Calculated properties

r²SCAN+rVV10 predicts that Y2SiCl2 [P-3m1] has a volume of 26.1 Å³ per atom. DFT-HSE06 predicts that La2ZnO4 [I4/mmm] has a volume of 13.8 Å³ per atom. r²SCAN+rVV10 gives Sc2AgKO4 [P-3m1] a volume of 13.6 Å³ per atom. DFT-r2SCAN predicts that BiSr4SbO [I4mm] has a volume of 31.3 Å³ per atom. DFT-r2SCAN gives NiSi4 [R-3m] a volume of 15.4 Å³ per atom. DFT-r2SCAN predicts that yttrium oxytungstate (Y2WO6) [P2_12_12_1] has a volume of 13.0 Å³ per atom. As measured, it has a volume of 13.01 Å³/atom (diffraction). r²SCAN+rVV10 predicts that PrSrTeBr3 [P4mm] has a volume of 30.1 Å³ per atom. DFT-r2SCAN gives Sc2LuCs3O6 [Pna2_1] a volume of 21.7 Å³ per atom. DFT-r2SCAN gives Ti2DyO5 [Pbam] a volume of 11.5 Å³ per atom. r²SCAN+rVV10 gives RbLaC2N4 [R-3m] a volume of 18.7 Å³ per atom. DFT-r2SCAN predicts that L12 TaIr3 [Pm-3m] has a volume of 14.8 Å³ per atom. As measured, TaIr3 (Pm-3m) has a volume of 14.67 Å³/atom (diffraction). DFT-r2SCAN gives lead bismuth oxybromide (PbBiO2Br) [P4/mmm] a volume of 20.7 Å³ per atom. DFT-r2SCAN predicts that SnHg2Dy2 [Immm] has a volume of 25.6 Å³ per atom. DFT-r2SCAN predicts that Th2N2ClF [R3m] has a volume of 18.9 Å³ per atom. DFT-r2SCAN gives NbAcO3 [Pm-3m] a volume of 13.9 Å³ per atom. DFT-PBEsol predicts that ReCoB [Pnma] has a volume of 9.7 Å³ per atom. Experimentally, it has a volume of 9.94 Å³/atom (diffraction). r²SCAN+rVV10 gives SnYbEuCl6 [P-6] a volume of 23.4 Å³ per atom. DFT-PBE gives Ru2Nb [Immm] a volume of 15.3 Å³ per atom. r²SCAN+rVV10 gives ZrBeB [Imma] a volume of 11.7 Å³ per atom. r²SCAN+rVV10 gives Pb4CdCs2 [Imm2] a volume of 47.9 Å³ per atom. rev-vdW-DF2 gives WB2Se2S2 [P3m1] a volume of 16.7 Å³ per atom. DFT-r2SCAN predicts that Ti2CuH2 [I4/mmm] has a volume of 10.0 Å³ per atom. vdW-DF3-opt2 predicts that AgBr2 [C2/m] has a volume of 27.3 Å³ per atom. DFT-r2SCAN predicts that RuLaSi3 [I4mm] has a volume of 18.1 Å³ per atom. DFT-r2SCAN gives ZnPdLiGe [F-43m] a volume of 14.1 Å³ per atom. rev-vdW-DF2 gives rubidium dibromoiodide (RbIBr2) [R-3m] a volume of 36.5 Å³ per atom. rev-vdW-DF2 gives LiBrO3·H2O [P1] a volume of 11.7 Å³ per atom. DFT-r2SCAN gives TaLiS2 [R3m] a volume of 15.7 Å³ per atom. DFT-r2SCAN predicts that PtAu [P4/mmm] has a volume of 16.3 Å³ per atom. DFT-r2SCAN gives GaIn4Hg6 [P4/mmm] a volume of 25.3 Å³ per atom. DFT-HSE06 predicts that double perovskite MnNiTl2O6 has a volume of 10.9 Å³ per atom. r²SCAN+rVV10 predicts that KCuP2Se5 [P21/c] has a volume of 25.4 Å³ per atom.